compound  symmetry  method  volume per atom [Å³ per atom]  expt.
Zn3V2O8  C2/c  r2SCAN  12.2  -
Zr3NiRhAuZn3  P-6  r2SCAN  16.8  -
Ce2Pt3Si4Zn  P-4m2, #115  r2SCAN  17.9  -
LaCrO3 (lanthanum chromium oxide)  Imma, #74  r2SCAN+U  11.8  LaCrO3 (Pnma): volume = 11.77 Å³/atom (diffraction)
CeF2LaS2  P4mm, #99  r2SCAN  18.8  -
VCuGa  I4mm  r2SCAN  13.3  -
GaTi6Zn5  Cmmm, #65  r2SCAN  15.3  -
8-manganese tetraphosphide  C2/c, #15  r2SCAN  14.4  MnP4 (P-1): volume = 14.61 Å³/atom (diffraction)
I4Na2RbTl  P2/m, #10  r2SCAN+rVV10  38.6  -
AlFe3V2  Cmmm, #65  r2SCAN  12.0  -
BIn2OSc6  Fm-3m, #225  r2SCAN  18.8  -
Pd3S8V2  Pbam, #55  r2SCAN  19.3  -